ordered In0.5Ga0.125Al0.375As (No. 119) by DFT (PBEsol) (remark: without LO-TO splitting) => highest zone-center phonon 341 cm-1
rock-salt indium monoselenide (No. 225), under biaxial strain of +1.5% in the (001) plane by vdW-DF3-opt2 (remark: doubtful: the k-mesh, or the interpolation on it, may be too coarse; without LO-TO splitting) => highest zone-center phonon 116 cm-1 [lab value: unstrained InSe (gamma (layered), R3m): highest zone-centre phonon = 227 cm⁻¹ (Raman)]